Calculated properties

formula; space group; system; method; remark; volume per atom [Å³ per atom]; experiment
LiZrAsO5; C2/c; -; SevenNet-0 (machine-learned potential); -; 14.0; -
PdIr7Si4; I-42m; -; mBEEF; -; 14.4; -
magnesium orthotitanate; Imma; -; DFT (PBEsol); -; 10.7; -
zinc-blende silicon carbide; -; -; LAK; -; 10.4; volume 10.35 Å³/atom (diffraction)
AgKPCl6; C2; -; DFT (LDA); doubtful: it relaxed to a cell whose proportions differ from the given one's by over 8%; 23.9; -
yttrium tin nitride Y2SnN; R-3m; -; DFT (LDA); -; 19.7; -
Mo2Ge; I4/mcm; -; r2SCAN-L; -; 15.5; -
Al2InNAs2; P3m1; -3% equibiaxial strain in (0001); DFT (PBEsol); -; 19.2; -
Al2AsSb; P3m1; -; DFT (PBEsol); -; 26.0; -
GaBP2; P-4m2; -1.2% equibiaxial strain in (110); WC; -; 15.5; -
Pb2SiGe3; Cm; P = 6 GPa; DFT (r2SCAN); -; 25.3; -
Gadox (GOS); -; -; mBEEF; -; 17.1; volume 17.12 Å³/atom (diffraction)